La6TeO12 (R-3)
functional: HSE06
computed minimum direct band gap: 4.72 eV
computed band-gap energy (incl. SOC): 4.58 eV

AgCuHgSnSe4 (I-4, #82)
functional: r2SCANh
computed minimum direct band gap: 0.23 eV
density: 6.39 g/cm³
energy above the lowest-energy combination of other phases: 1 meV/atom

SrZnO2 (Pnma)
functional: HSE06
computed minimum direct band gap: 3.85 eV
observed: SrZnO2 (Pnma): band gap 3.95 eV (nanostructure, optical absorption edge)

Cu2InGaTe4 (I-4, #82)
functional: HSE06
computed minimum direct band gap: 1.22 eV
observed: Cu2InGaTe4 (alloy, I-42d): band gap 1.27 eV (film, optical absorption)

LuTa3O9 (P2_1/m, #11)
functional: HSE06
computed minimum direct band gap: 4.30 eV
computed band-gap energy (incl. SOC): 4.10 eV
density: 9.57 g/cm³
energy above the lowest-energy combination of other phases: 9 meV/atom

ScSF (Cmcm)
functional: HSE06
computed minimum direct band gap: 3.33 eV

AgIn5S8 (Pmma, #51)
functional: HSE06
computed minimum direct band gap: 1.61 eV
computed band-gap energy (incl. SOC): 1.52 eV
observed: AgIn5S8 (alloy, Fd-3m): band gap 1.9 eV (20 K, optical absorption edge)

ordered Mg0.8Cd0.2S (I-4m2, #119)
functional: HSE06
computed minimum direct band gap: 3.74 eV

PbSb2O6-type strontium metaantimonate (P-31m, #162)
functional: HSE06
computed minimum direct band gap: 5.02 eV

ZnSbO2Cl (P2_1/m, #11)
functional: HSE06
computed minimum direct band gap: 4.26 eV

CuHg2InS4 (Pmn2_1, #31)
functional: HSE06
computed minimum direct band gap: 0.72 eV

Ge2As2Te5 (P-3m1, #164)
functional: HSE06
computed minimum direct band gap: 0.37 eV